Calculations on Pt₃Fe (I4/mmm) with PBEsol yield a volume of 14.3 Å³ per atom. As measured, Pt3Fe (Pm-3m) has a volume of 14.42 Å³/atom (diffraction). With PBEsol, we obtain for SnAuAgS₂Te (Cc) a volume of 25.8 Å³ per atom. Calculations on In₂ZnMgSi₂N₆ (P1) with PET-MAD-S 1.6 (machine-learned potential) yield a volume of 12.0 Å³ per atom. With MACE-MPA-0+D3(BJ) (machine-learned potential), we obtain for Ga₂AlInP₃Sb (Pm) a volume of 23.5 Å³ per atom. Calculations on SrAuAl6 (P4/mmm) with LDA yield a volume of 19.7 Å³ per atom. Calculations on SrPb2TeSe2 (Imm2) with r2SCAN yield a volume of 32.0 Å³ per atom. Calculations on CdZn3SeS2Te (Imm2) with Stillinger-Weber (force field) yield a volume of 24.0 Å³ per atom. Calculations on RuVTiSi₂ (Pmc2₁) with r2SCAN yield a volume of 13.9 Å³ per atom.